{"compound": "FePt6Ag intermetallic", "space_group": "P4/mmm", "method": "EAM (force field)", "remark": "without LO-TO splitting", "highest Γ-point phonon frequency [cm^-1]": 199}
{"compound": "Li6AsSb", "space_group": "P-6m2", "method": "GGA-PBEsol", "remark": "without LO-TO splitting", "highest Γ-point phonon frequency [cm^-1]": 464}
{"compound": "FeCo3Pd intermetallic", "space_group": "P21/m", "method": "EAM (force field)", "remark": "without LO-TO splitting", "highest Γ-point phonon frequency [cm^-1]": 279}
{"compound": "C5H9NO3S", "space_group": "P1", "method": "rVV10", "remark": "without LO-TO splitting", "highest Γ-point phonon frequency [cm^-1]": 3365, "experimental value": "highest zone-centre phonon 3390 cm⁻¹ (FTIR)"}
{"compound": "P2Se3", "space_group": "P-3m1", "method": "MACE-MPA-0+D3(BJ) (machine-learned potential)", "remark": "without LO-TO splitting", "highest Γ-point phonon frequency [cm^-1]": 347}
{"compound": "Ca8Zn6AlCd", "space_group": "Cmmm", "method": "PET-OMat-S (machine-learned potential)", "remark": "without LO-TO splitting", "highest Γ-point phonon frequency [cm^-1]": 213}
{"compound": "Co5Ni3Ru2", "space_group": "Amm2", "method": "SevenNet-0 (machine-learned potential)", "remark": "without LO-TO splitting", "highest Γ-point phonon frequency [cm^-1]": 271}
{"compound": "Hf2Zr5C3N4", "space_group": "R3m", "method": "PET-OMat-S (machine-learned potential)", "remark": "without LO-TO splitting", "highest Γ-point phonon frequency [cm^-1]": 644}